Computed values

GFN1-xTB (tight binding) gives NbW2MoS8 [P3m1] (ε_[1-100] = +1.2%, uniaxial) (remark: doubtful: it relaxed to a cell whose proportions differ from the given one's by over 8%) a volume of 17.1 Å³ per atom.
PBEsol+DMFT predicts that NbZrSe2Te2 [C2/m] has a largest long-lived d-shell local moment in the paramagnetic state of 0.272 μ_B, an instantaneous d-shell moment (maximum over sites) of 1.762 μ_B and a m*/m_band of 1.131.
hybrid DFT (HSE06) predicts that Mg5HgSSe5 [R3] has a ρ_calc of 3.969 g cm⁻³, an average distance from each atom to its closest neighbor of 2.535 angstrom, an a-axis length of 7.283 angstrom, a c of 20.46 angstrom and an average nearest-neighbor distance at the 4-coordinate Mg site of 2.554 angstrom.
hybrid DFT (HSE06) predicts that 2H-MoTe2 [P63/mmc] (+3% shear strain between [11-20] and [0001]) has a theoretical direct gap E_g,dir of 1.443 eV. Measurements on unstrained MoTe2 (P63/mmc) find a smallest direct gap of 1.06 eV (spectroscopic ellipsometry).
hybrid DFT (HSE06) gives AlPd2Cu [P4/mmm] a formation energy per atom of -0.76 eV/atom.
MACE-MPA-0 (machine-learned potential) predicts that FePb [P6/mmm] has a formation energy per atom of 0.39 eV/atom.
DFT (r2SCAN) predicts that Ta2TiWCo8 [P-4m2] (at a pressure of 2 GPa) has a magnetic moment of 1.01 μ_B/atom.
WC predicts that Ta2Zn [Fmmm] (ε_[010] = +1%, uniaxial) has a DOS within ~0.2 eV of E_F of 0.798 states/eV per atom and an average v_F of 4.446 10⁵ m/s.